Q: What does evGW0@r2SCAN give for the In1 N1 O1 Zn1(010) surface (Pmc21) (5.8 Å film) (remark: doubtful: the cells may differ in a second way, such as a distortion that only some of them made, so their differences needn't come from the stated change)?
A: The calculated minimum direct band gap is 2.718 eV.

Q: What does WC give for the O4 Ti1 W1(001) surface (P21) (5.1 Å film)?
A: The calculated minimum direct band gap is 0.381 eV.

Task: estimate the HSE12+SOC result for Bi2 S4 Sb4 Te5 (Cm) (remark: doubtful: the gap is so narrow that the bands may be crossed or inverted).
Answer: calculated minimum direct band gap 0.080 eV

Task: estimate the r2SCAN+D3(BJ)-ATM result for the (100) surface plane of BiPO4 (bismuth orthophosphate) (Cmcm) (7.0 Å film).
Answer: calculated minimum direct band gap 4.668 eV

Q: What does HSE06 give for the (010) surface of InTaO3 (C2/m) (8.3 Å film)?
A: The calculated minimum direct band gap is 2.514 eV.

Q: What does HSEsol+SOC give for the Ag1 Bi2 F1 O3(010) surface (P21/m) (8.9 Å film)?
A: The calculated minimum direct band gap is 2.918 eV.

Task: estimate the r2SCAN+rVV10 result for the Pb4 Se2 Sn1 Te3(100) surface (Imm2) (8.9 Å film).
Answer: calculated minimum direct band gap 1.077 eV

Task: estimate the HISS+SOC result for a 2D form of Hf2 S4 Se2 Zr1 (Cm) (1 layer).
Answer: calculated minimum direct band gap 1.981 eV and m_h* (harmonic average over directions) 0.240 m₀

Task: estimate the HSE12s result for WO2Cl2 (tungstyl chloride) (Cc).
Answer: calculated minimum direct band gap 3.253 eV
In experiments on it, the band gap is 2.8 eV (UV-vis diffuse reflectance).

Q: What does HSE06 give for Cs2 Pd1 S2 (Cmc21)?
A: The calculated minimum direct band gap is 2.525 eV.

Task: estimate the HSE12 result for BaSnO3 (barium metastannate) (R-3).
Answer: calculated minimum direct band gap 5.371 eV
Measurements on BaSnO3 (cubic perovskite, Pm-3m) find a smallest direct gap of 3.57 eV (single crystal, 300 K, STEM-EELS).

Task: estimate the HSE12s result for the Se1 Te1(001) surface (P212121) (16.8 Å film).
Answer: calculated minimum direct band gap 1.016 eV
Measurements on bulk Se0.5Te0.5 (alloy, P3121) find an optical gap of 0.75 eV (approximate, nominal composition, optical absorption).

Task: estimate the HISS result for Th2N2Se (P-3m1).
Answer: calculated minimum direct band gap 2.916 eV

Task: estimate the HSEsol result for the F2 Ra2 Te1(100) surface (I4/mmm) (8.9 Å film).
Answer: calculated minimum direct band gap 1.195 eV

Task: estimate the HISS result for the Br1 H1 O1 Rb2(010) surface (P21/m) (6.6 Å film).
Answer: calculated minimum direct band gap 4.921 eV

Task: estimate the HSE06 result for the (010) surface of Cs2HOCl (P21/m) (9.3 Å film).
Answer: calculated minimum direct band gap 4.596 eV

Task: estimate the HSE06 result for the Al1 As2 Ga2 N1(010) surface (Cm) (3.7 Å film).
Answer: calculated minimum direct band gap 3.108 eV

Q: What does HSE06 give for the (010) surface of TlCdSb (Pnma) (9.9 Å film)?
A: The calculated minimum direct band gap is 0.974 eV.

Q: What does HSE06 give for C4 Si3 Ti1 (Cm)?
A: The calculated minimum direct band gap is 3.034 eV.

Q: What does GW (G0W0@r2SCAN) give for a (010) slab of Cl3 Li2 Tl1 (about 8 Å thick (on the ordered crystal's own axes))?
A: The calculated minimum direct band gap is 6.365 eV.

Q: What does HISS give for famatinite-type In0.25Ga0.75N?
A: The calculated minimum direct band gap is 2.962 eV.
Experiment gives In0.25Ga0.75N (alloy, P63mc) a band gap of 2.55 eV (film, 105 nm, 295 K, optical transmission).

Task: estimate the HISS result for the ordered Cd0.75Hg0.25Te(11-20) surface (P3m1) (6.9 Å film).
Answer: calculated minimum direct band gap 2.575 eV
As measured, Cd0.75Hg0.25Te (alloy, F-43m) has an optical gap of 1.15 eV (film, electrodeposited as x = 0.72, annealed at 300 C with Hg loss, optical absorption).

Task: estimate the HSE06 result for the (11-20) surface plane of MgSnF6 (magnesium hexafluorostannate) (R-3) (13.3 Å film).
Answer: calculated minimum direct band gap 7.146 eV

Q: What does GGA-PBEsol give for the fergusonite lutetium orthoniobate(010) surface (16.2 Å film)?
A: The calculated minimum direct band gap is 3.300 eV.